{"compound": "Ag1 Au2 Cs1 Se2", "space_group": "C2/m", "system": "ε_biax = -1.6% in the (001) plane", "method": "r2SCAN meta-GGA", "theoretical band gap [eV]": 1.81}
{"compound": "Ag2 Cu1 Fe1 O8 P2", "space_group": "P-4", "system": "-1.5% uniaxial strain parallel to [001]", "method": "revPBE0", "remark": "doubtful: it relaxed to a cell whose proportions differ from the given one's by over 8%", "largest spin moment on one atom [μB]": 3.556, "energy relative to the unstrained cell [meV/atom]": 0.210, "uniaxial stress, positive in tension [GPa]": -0.264}
{"compound": "ordered Sr0.2Ba0.8Se0.8S0.2", "space_group": "Immm", "method": "GGA-PBEsol", "formation energy [eV per atom]": -2.05}
{"compound": "Cu2 Mn1 O6 S1", "space_group": "R3", "method": "AM05", "remark": "doubtful", "net magnetic moment [μB per atom]": 0.30}
{"compound": "Mn5B2", "space_group": "C2/c", "method": "SevenNet-l3i5 (machine-learned potential)", "formation energy [eV per atom]": -0.30}
{"compound": "ordered Ag2CdSi0.5Ge0.5S4", "space_group": "Pm", "system": "ε_biax = +1% in the (001) plane", "method": "HSE06 hybrid DFT", "lattice constant a [Å]": 6.700, "lattice constant b [Å]": 7.843, "lattice constant c [Å]": 7.024, "density [g/cm³]": 4.560, "mean distance to the nearest neighbour [Å]": 2.317, "shortest distance from Si to its first shell of neighbours [Å]": 2.127}
{"compound": "Pt2 Se6 Sn1", "space_group": "C2/m", "system": "+1% uniaxial deformation along [010], cell otherwise fixed", "method": "r²SCAN+D3(BJ)", "mean distance to the nearest neighbour [Å]": 2.531, "shortest distance from Pt to its first shell of neighbours [Å]": 2.502, "longest distance from Pt to its first shell of neighbours [Å]": 2.525}
{"compound": "Cd3 Se1 Te2", "space_group": "I4/mmm", "method": "r2SCAN meta-GGA", "volume [Å³ per atom]": 26.7}
{"compound": "rutile-type PdF2", "space_group": "P42/mnm", "system": "started as rutile", "method": "r2SCAN meta-GGA", "density of states within about 0.2 eV of the Fermi level [states/eV per atom]": 0.852}
{"compound": "Ni2CuAl4", "space_group": "R3m", "method": "MACE-MPA-0 (machine-learned potential)", "remark": "without LO-TO splitting", "highest zone-center phonon frequency [cm⁻¹]": 326}
{"compound": "Pd3 Si4 Y2 Zn1", "space_group": "P-4m2", "method": "GGA-PBEsol", "formation energy [eV per atom]": -0.87}
{"compound": "C9H3Br2NO2S", "space_group": "C2/c", "method": "HSE06+D3(BJ)", "volume [Å³ per atom]": 13.6}
{"compound": "Hf1 O4 W1", "space_group": "P4/nbm", "method": "CHGNet 0.3.0 (machine-learned potential)", "highest zone-centre vibration of the computed cell [cm⁻¹]": 635.8}
{"compound": "K2 O4 U1", "space_group": "Cmmm", "method": "GGA-PBEsol", "volume [Å³ per atom]": 21.0, "observed": "K2 O4 U1 (I4/mmm): volume 17.62 Å³/atom (diffraction)"}
{"compound": "C1 Si1 Ti1 W1", "space_group": "R3m", "method": "MACE-MPA-0 (machine-learned potential)", "formation energy [eV per atom]": -0.44}
{"compound": "Au1 Hg1 Ni10", "space_group": "C2/m", "system": "strained +4.5% in shear between [010] and [100]", "method": "HSE06 hybrid DFT", "remark": "doubtful: the cells may be in different spin or electronic states, so their differences needn't come from the stated change", "net magnetic moment [μB per atom]": 0.74}